Calculated properties

According to GGA-PBEsol, GaIn4P2Sb3 [R3m] (-2% biaxial strain in the (0001) plane) has a volume of 29 Å³/atom.
At the HISS level, AgY2Cd [P4/mmm] (-2.4% biaxial strain in the (001) plane) shows a volume of 25 Å³/atom.
According to MACE-MPA-0 (machine-learned potential), VTl2F6 [Fm-3m] (+0.8% uniaxial strain along [111]) has a volume of 19 Å³/atom.
At the PET-OMAD-S (machine-learned potential) level, B2 YRh [Pm-3m] shows a volume of 19 Å³/atom. As measured, it has a volume of 19.77 Å³/atom (diffraction).
At the r2SCAN meta-GGA level, Na2Rb4AsP [P-6m2] shows a volume of 35 Å³/atom.
According to DFT-LDA, AsCl2Br [P1] (at 4 GPa) has a volume of 22 Å³/atom.
According to GGA-PBEsol, zirconium titanate (ZrTiO4) [C2] (+3% biaxial strain in the (001) plane) has a volume of 13 Å³/atom.
According to PET-OMAD-S (machine-learned potential), GaIn2P3 [I-4m2] has a volume of 24 Å³/atom.
At the GGA-PBEsol level, lead metaniobate (PbNb2O6) [C2/m] shows a volume of 15 Å³/atom. Measurements on PbNb2O6 (R3m) find a volume of 13.62 Å³/atom (diffraction).
At the PET-OMat-S (machine-learned potential) level, Al2SrS2Se2 [Cccm] shows a volume of 26 Å³/atom.
According to r²SCAN+D3(BJ), MoV3O6 [R3] (remark: doubtful) has a volume of 10 Å³/atom.
According to SCAN+rVV10, Pb5Se3Te2 [Immm] has a volume of 31 Å³/atom.
According to r2SCAN meta-GGA, cubic FeBaO3 (-1.2% biaxial strain in the (111) plane) has a volume of 12 Å³/atom. Experiment gives unstrained FeBaO3 (R3m) a volume of 13.08 Å³/atom (293 K, diffraction).
According to GGA-PBEsol, Pb4HgS5 [R-3m] has a volume of 25 Å³/atom.
According to revTPSS, TlGeSbI6 [P312] has a volume of 43 Å³/atom.
According to MS-B86bl, Fe2VNbSb2 [P-4m2] has a volume of 17 Å³/atom.
According to r2SCAN meta-GGA, Ga3InP2Sb2 [P-4m2] has a volume of 26 Å³/atom.
At the r²SCAN+D4 level, Cd4MgO5 [I-4] (-2.25% uniaxial strain along [001]) shows a volume of 15 Å³/atom.
At the r²SCAN+D3(BJ) level, HfSn2S2Se4 [P3m1] shows a volume of 25 Å³/atom.
According to PET-OMat-S (machine-learned potential), Y3As2Bi [P-3m1] has a volume of 27 Å³/atom.
At the HSE06 hybrid DFT level, orthorhombic lanthanum indate [Pnma] (-1.5% uniaxial strain along [100]) shows a volume of 14 Å³/atom. As measured, unstrained LaInO3 (Pnma) has a volume of 13.97 Å³/atom (295 K, diffraction).
According to optB88-vdW, magnesium selenide (MgSe) [P4_2/mnm] has a volume of 28 Å³/atom.
According to PET-OMat-S (machine-learned potential), L12 CrPt3 [Pm-3m] (+1.5% biaxial strain in the (001) plane) has a volume of 15 Å³/atom. When unstrained CrPt3 (Pm-3m) is measured, the volume is 14.52 Å³/atom (diffraction).
According to r2SCAN meta-GGA, double perovskite La2MgGeO6 (+1% uniaxial strain along [11-20]) has a volume of 12 Å³/atom.